DFT results

O3 Sr1 Ti1 in #194 | r2SCAN meta-GGA | electron effective mass 0.69 electron masses; vs expt.: O3 Sr1 Ti1 (Pm-3m): electron mass 1.8 mₑ (roughly, a density-of-states mass, at light doping, below 9 K, from the electronic specific heat, on Nb-doped single crystals)
Ge4 N8 Si1 Sn1 in #6, -0.8% uniaxial strain along [100] | DFT (PBEsol) | electron effective mass 0.26 electron masses
Li1 O2 Sb1 in #156 | r2SCAN+rVV10 (remark: doubtful: it relaxed to a cell whose proportions differ from the given one's by over 8%) | electron effective mass 0.92 electron masses
cubic Ba₂BiTaO₆ in #225, +0.75% uniaxial strain along [001] | DFT (PBE) | electron effective mass 0.67 electron masses
ordered Ta₀.₂₅Nb₀.₇₅N in #25, -3% uniaxial strain along [010] | DFT (PBE) (remark: doubtful: the gap is so narrow that the bands may be inverted) | electron effective mass 0.47 electron masses
Hf2 O8 Ti1 Zr1 in #21, +1.5% biaxial strain in the (001) plane, other dimensions held | DFT (PBEsol) | electron effective mass 0.91 electron masses
Al1 In1 N4 Sc2 in #123 | vdW-DF-cx | electron effective mass 0.29 electron masses
Sc2ZrGeO7 in Cmc21 | DFT (PBE) | electron effective mass 2.41 electron masses
Cd1 Mg1 O6 Zn4 in #10, -1.6% biaxial strain in the (001) plane | DFT (PBE) | electron effective mass 0.19 electron masses
ordered Ge₁.₅Si₁.₅N₄ in #9, +2.4% biaxial strain in the (001) plane, other dimensions held | DFT-LDA | electron effective mass 0.38 electron masses
monoclinic KO₃Cl in #11 | PBEsol+D3(BJ) | electron effective mass 1.99 electron masses
Al1 Ga2 N4 Y1 in #6 | DFT (PBEsol) | electron effective mass 0.19 electron masses
ordered Hf₀.₇₅Zr₀.₂₅O₂ in #115, +1.2% biaxial strain in the (001) plane | DFT (PBE) | electron effective mass 0.99 electron masses
2H-WSe2 in P63/mmc, -3% biaxial strain in the (0001) plane, other dimensions held | PBE+D3(BJ) | electron effective mass 0.36 electron masses
ordered Sn₀.₇₅Ge₀.₂₅S₂, 2D slab, +3% uniaxial strain along a shortest lattice vector | PW91 | electron effective mass 0.42 electron masses
Ga1 In1 O6 Y2 in #187 | r2SCAN meta-GGA | electron effective mass 0.40 electron masses